DFT results

DFT (r2SCAN) gives Y5Fe2Bi (I4/mcm, tetragonal) a mean atomic volume of 26.5 Å^3/atom.
r2SCAN+U gives Cu2InF6 (Pnnm, orthorhombic) a mean atomic volume of 13.6 Å^3/atom.
DFT (r2SCAN) predicts that Sr2NiPt4Si3 (P-4m2, tetragonal) has a mean atomic volume of 18.2 Å^3/atom.
DFT (r2SCAN) gives Rb4PuO5 (I4/m, tetragonal) a mean atomic volume of 23.3 Å^3/atom.
r2SCAN+rVV10 gives AlPNCl5 (P-1, triclinic) a mean atomic volume of 25.8 Å^3/atom.
DFT (r2SCAN) gives Ba3DyPu2O9 (P-3m1, trigonal) a mean atomic volume of 16.6 Å^3/atom.
DFT (r2SCAN) predicts that SrCa2WO6 (R-3, rhombohedral) has a mean atomic volume of 14.2 Å^3/atom.
DFT (r2SCAN) predicts that Sc3Pd2Ga4 (C2/m, monoclinic) has a mean atomic volume of 17.3 Å^3/atom.
DFT (r2SCAN) gives Nb2WGa2 (P4/mbm) a mean atomic volume of 16.1 Å^3/atom.
r2SCAN+rVV10 gives PdPt5Se12 (C2/m, monoclinic) a mean atomic volume of 21.9 Å^3/atom.
DFT (r2SCAN) predicts that NbFeNi2 (P4/mmm, tetragonal) has a mean atomic volume of 12.3 Å^3/atom.
r2SCAN+U predicts that NiCo(PO4)2 (P21/m) has a mean atomic volume of 10.8 Å^3/atom.
DFT (r2SCAN) gives Sc5NiZn4 (P4/mmm, tetragonal) a mean atomic volume of 17.9 Å^3/atom.
r2SCAN+rVV10 gives C15H18ClNO (P-1) a mean atomic volume of 8.8 Å^3/atom.
r2SCAN+rVV10 gives Na2CuAuTe2 (P-6m2) a mean atomic volume of 24.7 Å^3/atom.
DFT (r2SCAN) gives Tl4Cd3F10 (I4/mmm, tetragonal) a mean atomic volume of 17.8 Å^3/atom.
r2SCAN+rVV10 predicts that ordered Hg0.5Zn0.5Se (P-4m2, tetragonal) has a mean atomic volume of 25.5 Å^3/atom.
DFT (r2SCAN) gives Ag10In6Ga (P-31m, trigonal) a mean atomic volume of 19.8 Å^3/atom.
r2SCAN+U gives KCu(HSeO3)2Br (P2/c, monoclinic) a mean atomic volume of 15.1 Å^3/atom.
DFT (r2SCAN) predicts that ZrFeIn5 (P4/mmm, tetragonal) has a mean atomic volume of 21.5 Å^3/atom.
r2SCAN+U predicts that ZnMnO(PO4) (C2/c, monoclinic) has a mean atomic volume of 11.3 Å^3/atom.
In experiments on NaBeSb (P63/mmc), the volume is 23.10 Å³/atom (diffraction). DFT (r2SCAN) gives NaBeSb (P63/mmc, hexagonal) a mean atomic volume of 23.1 Å^3/atom.
DFT (r2SCAN) predicts that NbGa2 (I41/amd, tetragonal) has a mean atomic volume of 16.1 Å^3/atom.
DFT (r2SCAN) predicts that RbZn2AsH2 (Cmcm, orthorhombic) has a mean atomic volume of 20.7 Å^3/atom.